Simulation summary

Al4B6O15 in R3, No. 146
functional: r2SCAN0
V/N: 9.6 Å³/atom

Zn3Ti2O7 in Cmc21
functional: HSE06 hybrid DFT
V/N: 10.2 Å³/atom

CuFeO3 in R-3, No. 148
functional: r2SCAN+U
V/N: 9.8 Å³/atom

Bi2GeSe4 in R3m
functional: r2SCAN+rVV10
V/N: 27.3 Å³/atom

ZnIn2SnO6 in R3, No. 146
functional: r2SCANh
V/N: 11.9 Å³/atom

Ba2Cu6P3 in P-6m2
functional: r2SCAN+rVV10
V/N: 17.9 Å³/atom

antifluorite Li2O
functional: r2SCAN meta-GGA
V/N: 8.0 Å³/atom
measured: volume = 8.26 Å³/atom (diffraction)

ThCoSn in P-62m, No. 189
functional: r2SCAN meta-GGA
V/N: 21.0 Å³/atom

Bi2Ti4O11 in C2/m, No. 12
functional: HSE06 hybrid DFT
V/N: 12.1 Å³/atom
measured: volume = 12.24 Å³/atom (diffraction)

U2RuGa8 in P4/mmm
functional: r2SCAN meta-GGA
V/N: 18.6 Å³/atom
measured: volume = 18.53 Å³/atom (diffraction)

orthorhombic WB
functional: optB86b-vdW
V/N: 10.4 Å³/atom
measured: WB (I41/amd): volume = 10.27 Å³/atom (diffraction)

PdAl4Si in R-3m, No. 166
functional: r2SCAN meta-GGA
V/N: 17.5 Å³/atom

Li3AuTl2 in Cm, No. 8, ISPIN = 1
functional: r2SCAN meta-GGA
V/N: 19.2 Å³/atom

Mg3ZnSe4 in Pmn2_1, No. 31
functional: r2SCAN meta-GGA
V/N: 25.3 Å³/atom

La2CF in R-3m, No. 166
functional: r2SCAN meta-GGA
V/N: 19.6 Å³/atom

La2SnO5 in Pnma, No. 62
functional: HSE06 hybrid DFT
V/N: 16.3 Å³/atom

CaPtP in P6_3/mmc, No. 194
functional: r2SCAN+rVV10
V/N: 19.7 Å³/atom

AgBSe2 in Cc, No. 9
functional: r2SCAN+rVV10
V/N: 18.7 Å³/atom

Hf9W4Se in P6_3/mmc, No. 194
functional: r2SCAN meta-GGA
V/N: 20.3 Å³/atom

YSc2Pd3 in P4/mmm, No. 123
functional: r2SCAN meta-GGA
V/N: 19.1 Å³/atom

GaVSe2O8 in P21/c
functional: r2SCAN+U+rVV10
V/N: 12.7 Å³/atom

Ca3Lu4O9 in R3
functional: r2SCAN meta-GGA
V/N: 14.4 Å³/atom

Sr2Rh3Zn in R-3m, No. 166
functional: r2SCAN meta-GGA
V/N: 19.1 Å³/atom

Cs2AgBiBr6 in Fm-3m
functional: r2SCAN+rVV10
V/N: 35.5 Å³/atom